compound	space group	case	measured	functional	remark	maximum zone-center phonon frequency (no LO-TO splitting) [cm⁻¹]
B2 RuAl	Pm-3m	at 5 GPa	-	GGA-PBEsol	without LO-TO splitting	335
TaMoN2	Imm2	-	-	GGA-PBEsol	without LO-TO splitting	586
ScAl2N3	P3m1	-	-	PET-OMAD-S (machine-learned potential)	without LO-TO splitting	765
AlB2-type TaB2	P6/mmm	+5.4% shear strain between [1-100] and [0001]	-	r²SCAN	without LO-TO splitting	816
Ti4CN2	I4/mmm	-	-	PET-MAD-S 1.6 (machine-learned potential)	without LO-TO splitting	704
RuPtAgGa	F-43m	lattice fixed to that of RuPtAgAl	-	r²SCAN	without LO-TO splitting	214
cubic AlAs	-	-	highest zone-centre phonon = 363 cm⁻¹ (zinc blende, Raman)	GFN1-xTB (tight binding)	without LO-TO splitting	338
rocksalt PbSe	Fm-3m	-	zone-centre TO phonon = 44 cm⁻¹ (NaCl type, 77 K)	GGA-PBEsol	without LO-TO splitting	52